Computed values

* Zn2GeSiN4 in P21: HSE06 calculated smallest valence-to-conduction band separation at the same k-point 4.16 eV
* weberite-type La3TaO7 in Cmcm: r2SCANh calculated smallest valence-to-conduction band separation at the same k-point 4.98 eV, calculated Eg (with SOC) 4.83 eV, density 7.17 g/cm^3, E_compound − E_competing phases -53 meV atom⁻¹ [lab value: band gap 4.6 eV (orthorhombic weberite)]
* ScAl₃N₄ in Pmn2₁: HSE06 calculated smallest valence-to-conduction band separation at the same k-point 5.05 eV
* Ca2TeCl2 in R-3m: HSE06+D3 calculated smallest valence-to-conduction band separation at the same k-point 3.90 eV, density 3.28 g/cm^3, E_compound − E_competing phases 56 meV atom⁻¹
* Bi₂GeO₅ in Cmc2₁: HSE06 calculated smallest valence-to-conduction band separation at the same k-point 3.86 eV [lab value: Bi2GeO5 (orthorhombic, Cmc21): optical gap 3.35 eV (powder, nanostructure, from absorption edge near 370 nm, nanosheet microflowers, UV-vis diffuse reflectance)]
* La₂Si₃O₉ in P-1: r2SCAN0 calculated smallest valence-to-conduction band separation at the same k-point 7.26 eV, density 3.94 g/cm^3, E_compound − E_competing phases 146 meV atom⁻¹
* BaBiO₂(NO₃) in Cm: r2SCANh calculated smallest valence-to-conduction band separation at the same k-point 3.41 eV, density 5.53 g/cm^3, E_compound − E_competing phases -19 meV atom⁻¹
* LuInO3 in Ibca: HSE06 calculated smallest valence-to-conduction band separation at the same k-point 3.60 eV, calculated Eg (with SOC) 3.59 eV
* Ca₆Fe₇V₃O₂₄ in I-43d: r2SCAN+U calculated smallest valence-to-conduction band separation at the same k-point 2.63 eV
* K₂SnTe₂ in Cmc2₁: HSE06 calculated smallest valence-to-conduction band separation at the same k-point 1.76 eV
* CuIn2Se3I in Cm: HSE06 calculated smallest valence-to-conduction band separation at the same k-point 1.25 eV
* β-Li₃PO₄: r2SCAN calculated smallest valence-to-conduction band separation at the same k-point 6.91 eV [lab value: Li3PO4 (Pnma): optical gap 8.37 eV (single crystal, 78 K, optical absorption edge at K = 100 cm-1)]
* Ca₂AlNbO₆ in P2₁/c: HSE06 calculated smallest valence-to-conduction band separation at the same k-point 5.25 eV, density 4.46 g/cm^3, E_compound − E_competing phases -12 meV atom⁻¹
* Mg₄V₂O₉ in P-3c1: HSE06 calculated smallest valence-to-conduction band separation at the same k-point 3.56 eV
* pyrochlore La₂Hf₂O₇: HSE06 calculated smallest valence-to-conduction band separation at the same k-point 5.98 eV, calculated Eg (with SOC) 5.90 eV [lab value: La2Hf2O7 (pyrochlore, Fd-3m): optical gap 5.55 eV (film, indirect, annealed at 950 C, transmittance Tauc plot)]
* PtTeBr₂ in P-1: HSE06 calculated smallest valence-to-conduction band separation at the same k-point 1.52 eV
* wurtzstannite Cu₂CdGeS₄: HSE06 calculated smallest valence-to-conduction band separation at the same k-point 1.68 eV, calculated Eg (with SOC) 1.67 eV [lab value: band gap 2.05 eV (orthorhombic wurtzite-like, quoted from earlier experiment), band gap 2.05 eV (orthorhombic)]
* Cd₄ZnO₅ in R3m: HSE06 calculated smallest valence-to-conduction band separation at the same k-point 1.10 eV, calculated Eg (with SOC) 1.09 eV, density 6.41 g/cm^3, E_compound − E_competing phases 60 meV atom⁻¹ [lab value: Cd0.8Zn0.2O (alloy, Fm-3m): optical gap 2.52 eV (film, Optical gap)]
* Zn4TeS3 in Pmn21: HSE06 calculated smallest valence-to-conduction band separation at the same k-point 2.91 eV
* Cs₃SbS₃ in P2₁3: HSE06 calculated smallest valence-to-conduction band separation at the same k-point 3.60 eV, calculated Eg (with SOC) 3.49 eV
* LaAuO2 in P63/mmc: HSE06 calculated smallest valence-to-conduction band separation at the same k-point 3.84 eV
* double perovskite LiLa₂TaO₆: HSE06 calculated smallest valence-to-conduction band separation at the same k-point 5.64 eV
* AgGa₃As₂Se₂ in P-4m2: HSE06 calculated smallest valence-to-conduction band separation at the same k-point 1.00 eV
* monoclinic N₂O₄: HSE06 calculated smallest valence-to-conduction band separation at the same k-point 4.24 eV